Computed values

At the hybrid DFT (HSE06) level, Eu2BiFeO7 [Imma] shows a calculated least direct gap of 1.01 eV.
According to hybrid DFT (HSE06), NZP-type KHf<sub>2</sub>(PO<sub>4</sub>)<sub>3</sub> has a calculated least direct gap of 7.06 eV, a calculated band gap with spin-orbit coupling of 7.01 eV and a calculated least direct gap with spin-orbit coupling of 7.04 eV.
At the r²SCAN+U+rVV10 level, CdFeCl<sub>4</sub> [No. 82] shows a calculated least direct gap of 2.89 eV.
At the hybrid DFT (HSE06) level, C<sub>14</sub>H<sub>11</sub>N<sub>3</sub>O<sub>5</sub> [No. 2] shows a calculated least direct gap of 2.92 eV and a calculated band gap with spin-orbit coupling of 2.85 eV.
According to hybrid DFT (HSE06), C<sub>14</sub>H<sub>20</sub>Br<sub>2</sub>O<sub>2</sub> [No. 14] has a calculated least direct gap of 4.33 eV and a calculated band gap with spin-orbit coupling of 4.26 eV.
According to r²SCAN+U, Tl3Zn2NiF9 [P-3m1] has a calculated least direct gap of 3.90 eV and a calculated band gap with spin-orbit coupling of 3.84 eV.
Experiment gives ZnTa2O6 (Pbcn) a band gap of 4.36 eV. At the DFT (r2SCAN) level, ZnTa<sub>2</sub>O<sub>6</sub> [No. 44] shows a calculated least direct gap of 3.46 eV and a calculated band gap with spin-orbit coupling of 3.34 eV.
According to hybrid DFT (HSE06), Tl<sub>2</sub>PdF<sub>4</sub> [No. 12] has a calculated least direct gap of 3.63 eV, a calculated band gap with spin-orbit coupling of 3.32 eV and a calculated least direct gap with spin-orbit coupling of 3.59 eV.
Experiment gives BiHg4Se2Cl5 (P21/c) a band gap of 2.53 eV (powder, diffuse reflectance). According to hybrid DFT (HSE06), BiHg4Se2Cl5 [P21/c] has a calculated least direct gap of 3.14 eV, a calculated band gap with spin-orbit coupling of 2.52 eV and a calculated least direct gap with spin-orbit coupling of 2.58 eV.
According to r²SCAN+rVV10, Ga<sub>2</sub>SnCl<sub>8</sub> [No. 12] has a calculated least direct gap of 3.84 eV and a calculated band gap with spin-orbit coupling of 3.61 eV.
At the hybrid DFT (HSE06) level, Cu<sub>2</sub>In<sub>2</sub>Te<sub>3</sub>S [No. 5] shows a calculated least direct gap of 0.99 eV, a calculated band gap with spin-orbit coupling of 0.82 eV and a calculated least direct gap with spin-orbit coupling of 0.82 eV.
At the hybrid DFT (HSE06) level, Mg<sub>2</sub>CoNb<sub>2</sub>O<sub>8</sub> [No. 15] shows a calculated least direct gap of 4.07 eV.